DFT results

r²SCAN gives substitutional bismuth on the tin site (site 1 of 2) in Ba₄Sn₃O₁₀ (I4/mmm, No. 139) (1/6 substitution) (remark: doubtful) a calculated widest gap near the Fermi level of 0.825 eV.
r2SCAN+rVV10 gives substitutional silver on the manganese site in SrCaMnSe₃ (Cmcm, No. 63) (1/6 substitution) (remark: not the ground state) a calculated widest gap near the Fermi level of 1.353 eV and a calculated gap between filled and empty levels of 0.000 eV.
In the lab, undoped SnS2 (4-layer polytype, P63mc) shows a band gap of 2.22 eV (optical absorption). HSE06 predicts that substitutional hafnium on the tin site in 4H-SnS₂ (25% Hf substitution) has a calculated widest gap near the Fermi level of 1.997 eV and a calculated gap between filled and empty levels of 1.997 eV.
PBEsol predicts that substitutional cadmium on the zinc site in Ag₂Zn₂TeO₆ (C2/m, No. 12) (1/8 substitution) has a calculated widest gap near the Fermi level of 0.551 eV and a calculated gap between filled and empty levels of 0.551 eV.